DFT results

crystal; space group; case; experiment; theory; result
Ba3Cu2P4; C2/m; on the lattice of Ba3Ag2P4; -; r2SCAN; DOS near EF (about ±0.2 eV) 0.117 states/eV per atom
CoNi4; I4/mmm; on the lattice of RhNi4; -; r2SCAN+rVV10; "DOS near EF (about ±0.2 eV) 1.132 states/eV per atom; spin polarization around the Fermi energy -75.16 %; max. atomic spin moment ms 2.010 μ_B; orbital moment m_orb of the most strongly magnetic element 0.098 μ_B"
KNdSe2; R-3m; -; -; LDA; "DOS near EF (about ±0.2 eV) 3.541 states/eV per atom; average electron speed at the Fermi level 0.238 10⁵ m/s; spin polarization around the Fermi energy 100 %; max. atomic spin moment ms 3.130 μ_B"
Zr5C4; R-3m; -; -; PBEsol; DOS near EF (about ±0.2 eV) 0.406 states/eV per atom
CsCl-type plutonium monoselenide; -; -; -; r2SCAN; "DOS near EF (about ±0.2 eV) 0.751 states/eV per atom; average electron speed at the Fermi level 2.267 10⁵ m/s; spin polarization around the Fermi energy 99.69 %; max. atomic spin moment ms 5.403 μ_B"
Ti3NO2; P-3m1; -; -; HISS; DOS near EF (about ±0.2 eV) 0.294 states/eV per atom
Sr2Au6Sn; C2/m; -; -; LDA; DOS near EF (about ±0.2 eV) 0.291 states/eV per atom
MoRuAl; P-6m2; -; -; PBEsol; "DOS near EF (about ±0.2 eV) 0.668 states/eV per atom; average electron speed at the Fermi level 4.776 10⁵ m/s"
Nb5MoSn2; P-4m2; -2% biaxial strain in the (001) plane; -; SOGGA11; "DOS near EF (about ±0.2 eV) 0.890 states/eV per atom; energy difference ΔE with respect to the unstrained lattice 14.73 meV per atom; mean in-plane stress (negative in compression) -6.353 GPa"
WP4; C2/c; -; -; HSE06; DOS near EF (about ±0.2 eV) 0.044 states/eV per atom
LaLuPBi; R3m; -; -; PBEsol; "DOS near EF (about ±0.2 eV) 0.255 states/eV per atom; average electron speed at the Fermi level 5.401 10⁵ m/s"
Co2N; P-31m; -; -; PBEsol; "DOS near EF (about ±0.2 eV) 0.973 states/eV per atom; ΔE relative to Pnnm 16.40 meV per atom"
NbV3Mo2Si2; Pmm2; -; -; r2SCAN+SOC; DOS near EF (about ±0.2 eV) 0.615 states/eV per atom
AgInSn; F-43m; -; -; MS-PBEl; "DOS near EF (about ±0.2 eV) 0.381 states/eV per atom; average electron speed at the Fermi level 11.84 10⁵ m/s"
WTa5Ti2; P-4m2; -; -; LDA; DOS near EF (about ±0.2 eV) 1.039 states/eV per atom
Tl4Se5Te; I4/m; -; -; SCAN; DOS near EF (about ±0.2 eV) 0.485 states/eV per atom
W6NiGa; Pm-3; +3.6% biaxial strain in the (110) plane; -; LAK; DOS near EF (about ±0.2 eV) 0.568 states/eV per atom
Hf3TiPt6; Amm2; +0.5% biaxial strain in the (001) plane; -; mBEEF; DOS near EF (about ±0.2 eV) 0.475 states/eV per atom
O'3-sodium nickel oxide; -; -; ordered moment 1 μB (monoclinic Jahn-Teller distorted layered structure, powder, for Ni, neutron diffraction); PBEsol; "DOS near EF (about ±0.2 eV) 0.251 states/eV per atom; average electron speed at the Fermi level 1.375 10⁵ m/s; spin polarization around the Fermi energy 87.05 %; max. atomic spin moment ms 0.701 μ_B"
Ta3Co5; Cmmm; -2.4% uniaxial strain along [010]; -; PBEsol; "DOS near EF (about ±0.2 eV) 0.922 states/eV per atom; energy difference ΔE with respect to the unstrained lattice 5.060 meV per atom; uniaxial stress (+ tensile, − compressive) -5.211 GPa"
Zn2BiI; P4/mmm; -; -; WC; "DOS near EF (about ±0.2 eV) 0.303 states/eV per atom; average electron speed at the Fermi level 9.297 10⁵ m/s; c11 65.76 GPa; c12 89.11 GPa; c13 26.39 GPa; c33 126.3 GPa"
Au3Cu; I4/mmm; -; -; r2SCAN+SOC; "DOS near EF (about ±0.2 eV) 0.263 states/eV per atom; average electron speed at the Fermi level 11.48 10⁵ m/s"
GaBSb2; R3m; -; -; SCAN; DOS near EF (about ±0.2 eV) 0.052 states/eV per atom
CeGa; Pm-3m; -; -; r2SCAN; "DOS near EF (about ±0.2 eV) 0.411 states/eV per atom; average electron speed at the Fermi level 3.109 10⁵ m/s; spin polarization around the Fermi energy 21.50 %; max. atomic spin moment ms 0.843 μ_B; ΔE relative to Cmcm -12.95 meV per atom"